crystal & symmetry & method & remark & result & measured \\
\hline
beta-K2SO4-type Ba2SiO4 & - & PBE0 & - & mean atomic volume 16.0 Å³ per atom & volume = 15.84 Å³/atom (diffraction) \\
Co2Al5 & P6_3/mmc, hexagonal & vdW-DF-cx & - & mean atomic volume 13.6 Å³ per atom & volume = 13.67 Å³/atom (diffraction) \\
double perovskite Ba2ZnWO6 & - & DFT (PBEsol) & - & high-frequency dielectric constant ε∞ 5.01 & - \\
Cu2ZnSiS4 & Pmn21 & HSE06+D3 & - & lattice parameter a 7.248 Å; unit-cell parameter b 6.377 Å; lattice parameter c 6.078 Å & a = 7.437, b = 6.4, c = 6.139 Å (single crystal, 296 K, single-crystal X-ray diffraction, on the paper's own axes) \\
FeTe2O5Br & P2_1/c, monoclinic & PBE+U & - & longitudinal velocity of sound 3.12 km/s; speed of sound (shear) 1.72 km/s; Debye temperature 210 K & - \\
orthorhombic CaCl2 & Pnnm, orthorhombic & BEEF-vdW & - & lattice parameter a 6.364 Å; unit-cell parameter b 6.608 Å; lattice parameter c 4.214 Å & a = 6.24, c = 4.2 Å (on the paper's own axes) \\
Tl2Te & C2/c & vdW-DF3-opt2 & - & mean atomic volume 33.4 Å³ per atom & volume = 32.68 Å³/atom (293 K, diffraction) \\
NaYbS2 & R-3m, rhombohedral & r2SCAN0 & - & theoretical smallest valence-to-conduction band separation at the same k-point 3.95 eV & - \\
inverse spinel Fe3O4 & - & HSE06 hybrid DFT & - & theoretical band gap 0.84 eV & - \\
Bi4Ge3O12 & I-43d & RPBE & of the electrons alone, at long wavelengths & optical index n 2.09; optical anisotropy Δn 0.000 & refractive index = 2.15 (quoted scintillator value) \\
NaSi3BO8 & P-1, triclinic & DFT (PBE) & - & polycrystalline shear modulus G 46.0 GPa; E (polycrystalline average) 113 GPa; polycrystalline Poisson's ratio ν 0.225; C11 209 GPa; C12 12.1 GPa; C13 45.4 GPa & - \\
Ba2YInTe5 & Cmc2_1, orthorhombic & MS2 & - & mean atomic volume 36.4 Å³ per atom & volume = 35.49 Å³/atom (153 K, diffraction) \\